Task: estimate the GFN1-xTB (tight binding) result for trigonal ordered In$_{0.5}$Ga$_{0.5}$P [P3m1] (-0.75% biaxial strain in the (0001) plane).
Answer: mean atomic volume 24 Å³ per atom

Task: estimate the RPA@r2SCAN result for rhombohedral lead scandium zirconium oxide (PbSc$_2$ZrO$_6$) [R32].
Answer: enthalpy of formation -3.1 eV per atom

Q: What does SG4 give for orthorhombic ordered Y$_2$PTe$_{0.25}$Se$_{0.75}$ [Imm2] (at 0.5 GPa)?
A: The electronic DOS in a window of about ±0.4 eV centered on the Fermi energy is 0.353 states/eV per atom.

Q: What does DFT-r2SCAN give for orthorhombic ordered Ta$_{0.5}$Nb$_{0.5}$N [Imm2]?
A: The maximum first-shell N–neighbour separation r$_{max}$ is 2.233 Å.

Task: estimate the BEEF-vdW result for SrCu3O4 [Pm-3n].
Answer: reflectivity at 589 nm 24.39 %, optical constant n at 589 nm 1.918, optical constant k at λ = 589 nm 1.277, optical constant n at 193 nm 1.387 and optical constant k at λ = 193 nm 0.994

Measurements on CO2 (Pa-3) at ambient pressure find a volume of 14.82 Å³/atom (150 K, diffraction).
Q: What does HSE06+D3 give for tetragonal CO$_2$ [P4$_2$/mnm] (at 2 GPa)?
A: The mean atomic volume is 13 Å³ per atom.

Q: What does DFT-r2SCAN give for orthorhombic intermetallic CoNiAgCu [Pmm2] (+1% uniaxial strain along [001])?
A: The electronic DOS in a window of about ±0.2 eV centered on the Fermi energy is 0.682 states/eV per atom, the average electron speed at the Fermi level is 3.822 10⁵ m/s, the spin polarisation near the Fermi level is -58.46 %, the max. atomic spin moment m$_s$ is 2.090 μ_B, the local orbital moment on the most magnetic species is 0.095 μ_B and the strain energy per atom is 0.707 meV/atom.

Q: What does WC give for Rh4CuZnGa2 [P4/mmm]?
A: The electronic DOS in a window of about ±0.2 eV centered on the Fermi energy is 0.622 states/eV per atom.

As measured, Fe3S4 (R-3m) has a volume of 17.13 Å³/atom (diffraction).
Q: What does rVV10 give for rhombohedral iron sulfide (Fe$_3$S$_4$) [R$\bar{3}$m]?
A: The mean atomic volume is 15 Å³ per atom.

Q: What does DFT-r2SCAN give for tetragonal ordered Hg$_{0.2}$Mg$_{0.8}$S [I$\bar{4}$] (+1.5% uniaxial strain along [110])?
A: The electron band mass is 0.31 m0.

Task: estimate the PET-OMat-S (machine-learned potential) result for trigonal InAl$_2$NAs$_2$ [P3m1].
Answer: lowest ω$_{opt}$(Γ) (< 0 if imaginary) 29.78 cm^-1

Task: estimate the DFT-r2SCAN result for monoclinic Pb$_2$GeO$_4$ [P2$_1$/c].
Answer: direction-averaged hole mass m$_h$ (harmonic mean) 1.788 m0

Q: What does DFT-PBEsol give for tetragonal Ba$_3$AlO$_4$F [I4/mcm]?
A: The mean atomic volume is 16 Å³ per atom.

Task: estimate the r2SCAN+rVV10 result for PtNi3S6 [R3].
Answer: mean atomic volume 15 Å³ per atom

Q: What does DFT-HSE06 give for monoclinic intermetallic Nb$_4$Co$_3$Ni$_3$Cu$_2$ [Pm] (+1.6% biaxial strain in the (001) plane)?
A: The mean atomic volume is 13 Å³ per atom.

Experiment gives Li2SrNb2O7 (I4/mmm) a = 3.958, c = 18.011 Å (diffraction).
Q: What does DFT-r2SCAN give for Ruddlesden–Popper Li$_2$SrNb$_2$O$_7$ [I4/mmm]?
A: The lattice parameter a is 3.961 Å, the unit cell dimension c is 17.95 Å, the ρ is 4.711 g cm⁻³ and the mean nearest-neighbour distance is 2.030 Å.

In the lab, unstrained Sr2IrO4 (I41/acd) shows an ordered moment of 0.3 μB (for Ir).
Task: estimate the HLE16 result for tetragonal strontium iridium oxide (Sr$_2$IrO$_4$) [P4/mmm] (-2% biaxial strain in the (100) plane).
Answer: max. atomic spin moment m$_s$ 1.618 μ_B

Q: What does DFT-HSE06 give for 2H-MoTe2 [P63/mmc] (+1.5% biaxial strain in the (11-20) plane, other dimensions held) (remark: doubtful)?
A: The electron band mass is 0.52 m0.

Q: What does MS-B86bl give for Sc2Au2Cd3 [R-3m] (-3.6% biaxial strain in the (0001) plane, other dimensions held)?
A: The electronic DOS in a window of about ±0.2 eV centered on the Fermi energy is 0.373 states/eV per atom.

Task: estimate the DFT-HSE06 result for tetragonal intermetallic BaRhIrSn$_2$ [P4/nmm] (remark: doubtful: the k-mesh, or the interpolation on it, may be too coarse).
Answer: electronic DOS in a window of about ±0.2 eV centered on the Fermi energy 0.490 states/eV per atom

Task: estimate the DFT-HSE06 result for orthorhombic ordered Cs$_{0.25}$Rb$_{0.25}$Li$_{0.5}$Br [Imm2] (+3.6% shear strain between [100] and [010]).
Answer: theoretical VBM–CBM gap 5.3 eV

Task: estimate the PET-MAD-S 1.6+D3(BJ) (machine-learned potential) result for trigonal Zn$_2$In$_2$S$_2$Se$_3$ [P$\bar{3}$m1].
Answer: enthalpy of formation -0.7 eV per atom

In experiments on unstrained C10H10O2S2 (C2/c), the volume is 10.54 Å³/atom (153 K, diffraction).
Q: What does HSE06+D3 give for C10H10O2S2 [C2/c] (-0.75% biaxial strain in the (010) plane)?
A: The mean atomic volume is 10 Å³ per atom.

Task: estimate the rev-vdW-DF2 result for trigonal hafnium zirconium vanadium sulfide (HfZrVS$_6$) [P312].
Answer: electronic DOS in a window of about ±0.2 eV centered on the Fermi energy 0.506 states/eV per atom, spin polarisation near the Fermi level 96.89 % and max. atomic spin moment m$_s$ 1.010 μ_B

Task: estimate the BEEF-vdW result for GdCuSi [P4/nmm].
Answer: mean atomic volume 19 Å³ per atom

Q: What does DFT (LDA) give for Nb2CoRu3 [Cmmm]?
A: The electronic DOS in a window of about ±0.2 eV centered on the Fermi energy is 0.948 states/eV per atom.

Task: estimate the HLE17 result for tetragonal Ba$_2$AgSbO$_6$ [I4/m] (remark: doubtful).
Answer: electron band mass 3.06 m0

In the lab, unstrained CuAlTe2 (I-42d) shows a band gap of 2.06 eV.
Task: estimate the B3LYP result for CuAlTe2 [I-42d] (-3% biaxial strain in the (001) plane).
Answer: theoretical minimum direct band gap 2.588 eV

Q: What does BEEF-vdW give for Mg5Cd3 [Cmmm] (on the lattice of Mg5Ag3)?
A: The electronic DOS in a window of about ±0.2 eV centered on the Fermi energy is 0.312 states/eV per atom.

Task: estimate the DFT (LDA) result for tetragonal intermetallic VNi [P4/mmm].
Answer: electronic DOS in a window of about ±0.2 eV centered on the Fermi energy 0.938 states/eV per atom and average electron speed at the Fermi level 3.647 10⁵ m/s

Task: estimate the r2SCAN+D3(BJ) result for V2Pt3S5Se5 [P3m1].
Answer: net spin moment 0.2 Bohr magnetons per atom

Task: estimate the PET-OMat-S (machine-learned potential) result for tetragonal intermetallic TiNbAu$_8$Ag$_2$ [P4/mmm].
Answer: G$_{VRH}$ 27.66 GPa, E$_{VRH}$ 77.42 GPa, C11 163.0 GPa, C12 101.5 GPa, C13 118.1 GPa and C33 153.2 GPa